We ran r2SCAN+rVV10 on sphalerite-structure ZnO:(Na,In) with 4.17 at.% Na and 4.17 at.% In relative to all cations (relaxed lattice parameters and positions (zero stress), one Zn44Na2In2O48 SQS, no configurational averaging) (remark: not checked against measurements) and found that its unit-cell edge length a is 4.574 Å.
When AlN:Mg,Ge (4.17 and 4.17 cat%, respectively), layered hexagonal structure with the layers fixed flat (relaxed lattice parameters and positions (zero stress), one Al44Mg2Ge2N48 SQS, no configurational averaging) is calculated with DFT (r2SCAN) (remark: not checked against measurements), the unit-cell edge length a is 3.302 Å and the c is 4.163 Å.
We ran r2SCAN+rVV10 on Sr-site co-substituted SrHfO3 perovskite (1 Bi + 1 Li, 8-f.u. cell) (lowest-energy configuration found, zero stress, space group Pm, pseudocubic axes with a ≤ b ≤ c) (remark: not checked against measurements) and found that its unit-cell edge length a is 4.050 Å, its lattice parameter b is 4.057 Å, its lattice constant c is 4.087 Å, its formula-unit volume is 67.15 Å^3, its average bond angle at anions shared by neighboring octahedra is 155.3 ° and its largest departure of a unit-cell angle from 90° is 0.6 °.
We ran DFT (r2SCAN) on Zn/Zr co-doped rocksalt Al0.75Sc0.25N with 8.33% Zn and 8.33% Zr on the cation sites (relaxed lattice parameters and positions (zero stress), one Al28Sc12Zr4Zn4N48 SQS, no configurational averaging) (remark: not checked against measurements) and found that its unit-cell edge length a is 4.257 Å.
We ran r2SCAN+rVV10 on rutile-structured TiO2 with 2 gallium substituted for titanium and 1 missing oxygen atom per 8 formula units (coherent epitaxial (101) film on RuO2, most stable of the arrangements tested, P1 structure, in the ideal rutile frame) (remark: not checked against measurements; for one orientation of the dopants; the film keeps a shear from its dopants' order) and found that its unit-cell edge length a is 4.600 Å, its lattice parameter b is 4.467 Å and its lattice constant c is 2.988 Å.
When perovskite BaZrO3 with 2 Bi substituting for Ba and 1 Ba vacancy per 8 formula units (lowest-energy configuration found, zero stress, space group P4mm, pseudocubic axes with a ≤ b ≤ c) is calculated with DFT-PBEsol (remark: not checked against measurements), the unit-cell edge length a is 4.161 Å, the lattice parameter b is 4.161 Å, the lattice constant c is 4.181 Å, the formula-unit volume is 72.41 Å^3 and the average bond angle at anions shared by neighboring octahedra is 166.4 °.
We ran r2SCAN+rVV10 on wurtzite Zn0.67Mg0.33O with In on 12.5% of the cation sites and compensating vacancies on 6.25% of the cation sites (stress-free, one quasi-random Zn23Mg16In6O48 cell) (remark: not checked against measurements) and found that its unit-cell edge length a is 3.340 Å and its c is 4.932 Å.
When layered hexagonal (held flat) Al0.75Sc0.25N with Zn on 4.17% of the cation sites and Hf on 4.17% of the cation sites (stress-free, one quasi-random Al32Sc12Hf2Zn2N48 cell) is calculated with DFT-PBEsol (remark: not checked against measurements), the unit-cell edge length a is 3.424 Å and the c is 4.285 Å.
When cadmium(II) sulfide (#216) is calculated with DFT (r2SCAN), the lattice parameter along the a axis is 5.875 Å. Experimentally, it has a = 5.835 Å (X-ray diffraction).
We ran DFT (LDA) on co-substituted layered hexagonal AlN (no buckling allowed) with Ti at a cation fraction of 2.08% and C at an anion fraction of 2.08% (relaxed lattice parameters and positions (zero stress), one Al47TiCN47 SQS, no configurational averaging) (remark: not checked against measurements) and found that its unit-cell edge length a is 3.282 Å and its c is 4.112 Å.
We ran DFT (LDA) on perovskite SrZrO3 with 2 Y substituting for Sr and 1 Sr vacancy per 8 formula units (lowest-energy configuration found, zero stress, space group Pm, pseudocubic axes with a ≤ b ≤ c) (remark: not checked against measurements) and found that its unit-cell edge length a is 3.994 Å, its lattice parameter b is 4.023 Å, its lattice constant c is 4.035 Å, its formula-unit volume is 64.82 Å^3, its average bond angle at anions shared by neighboring octahedra is 150.6 ° and its largest departure of a unit-cell angle from 90° is 1.2 °.
We ran DFT (LDA) on polar Pca2₁ HfO2 with cation-site Al and anion-site H fractions of 3.12% and 1.56% respectively (relaxed lattice parameters and positions (zero stress), one Hf31AlO63H SQS, no configurational averaging) (remark: not checked against measurements) and found that its unit-cell edge length a is 5.179 Å, its lattice constant b is 4.964 Å and its c is 4.980 Å.
We ran DFT (LDA) on rock-salt Zn0.67Mg0.33O with 8.33% Al substitution and 4.17% compensating cation vacancies (both per cation site) (relaxed lattice parameters and positions (zero stress), one Zn26Mg16Al4O48 SQS, no configurational averaging) (remark: not checked against measurements) and found that its unit-cell edge length a is 4.171 Å.
When rock-salt ZnO with 2.08% Zr substitution and 2.08% compensating cation vacancies (both per cation site) (relaxed lattice parameters and positions (zero stress), one Zn46ZrO48 SQS, no configurational averaging) is calculated with DFT-PBEsol (remark: not checked against measurements), the unit-cell edge length a is 4.271 Å.
When rock salt GaN with Mg on 25% of the cation sites and W on 8.33% of the cation sites (stress-free, one quasi-random Ga32Mg12W4N48 cell) is calculated with DFT (LDA) (remark: not checked against measurements), the unit-cell edge length a is 4.232 Å.
When Mg/W co-doped rocksalt GaN with 12.5% Mg and 4.17% W on the cation sites (relaxed lattice parameters and positions (zero stress), one Ga40Mg6W2N48 SQS, no configurational averaging) is calculated with DFT (r2SCAN) (remark: not checked against measurements), the unit-cell edge length a is 4.249 Å.
When AlN:B,Gd (4.17 and 4.17 cat%, respectively), layered hexagonal structure with the layers fixed flat (relaxed lattice parameters and positions (zero stress), one Al44B2Gd2N48 SQS, no configurational averaging) is calculated with DFT (LDA) (remark: not checked against measurements), the unit-cell edge length a is 3.271 Å and the c is 4.215 Å.
We ran DFT (r2SCAN) on GaN:Be,Ti (8.33 and 8.33 cat%, respectively), layered hexagonal structure with the layers fixed flat (relaxed lattice parameters and positions (zero stress), one Ga40Be4Ti4N48 SQS, no configurational averaging) (remark: not checked against measurements) and found that its unit-cell edge length a is 3.271 Å and its c is 4.746 Å.
When AlN:Sr,Sn (8.33 and 8.33 cat%, respectively), layered hexagonal structure with the layers fixed flat (relaxed lattice parameters and positions (zero stress), one Al40Sr4Sn4N48 SQS, no configurational averaging) is calculated with r2SCAN+rVV10 (remark: not checked against measurements), the unit-cell edge length a is 3.395 Å and the c is 4.367 Å.
When Zr-site co-substituted SrZrO3 perovskite (1 In + 1 Nb, 8-f.u. cell) (lowest-energy configuration found, zero stress, space group P-1, pseudocubic axes with a ≤ b ≤ c) is calculated with DFT (LDA) (remark: not checked against measurements), the unit-cell edge length a is 4.034 Å, the lattice parameter b is 4.047 Å, the lattice constant c is 4.056 Å, the formula-unit volume is 66.23 Å^3, the average bond angle at anions shared by neighboring octahedra is 154.5 ° and the largest departure of a unit-cell angle from 90° is 0.6 °.
When layered hexagonal (held flat) GaN with Li on 2.08% of the cation sites and Ti on 4.17% of the cation sites (stress-free, one quasi-random Ga45Ti2LiN48 cell) is calculated with DFT (r2SCAN) (remark: not checked against measurements), the unit-cell edge length a is 3.308 Å and the c is 4.721 Å.
When wurtzite ZnS doped with 16.7% Cd on the cation sites (relaxed lattice parameters and positions (zero stress), one Zn40Cd8S48 SQS, no configurational averaging) is calculated with r2SCAN+rVV10 (remark: not checked against measurements), the unit-cell edge length a is 3.848 Å and the c is 6.307 Å.
When layered hexagonal (held flat) AlN with Mg on 16.7% of the cation sites and Si on 16.7% of the cation sites (clamped to the wurtzite phase's (0001) plane at +2% biaxial strain, one quasi-random Al32Mg8Si8N48 cell) is calculated with DFT (r2SCAN) (remark: not checked against measurements), the unit-cell edge length a is 3.183 Å and the c is 4.326 Å.
When layered hexagonal GaN alloyed with Cr (8.33% of the cation sublattice), flat layers imposed (relaxed lattice parameters and positions (zero stress), one Ga44Cr4N48 SQS, no configurational averaging) is calculated with DFT (r2SCAN) (remark: not checked against measurements), the unit-cell edge length a is 3.324 Å and the c is 4.662 Å.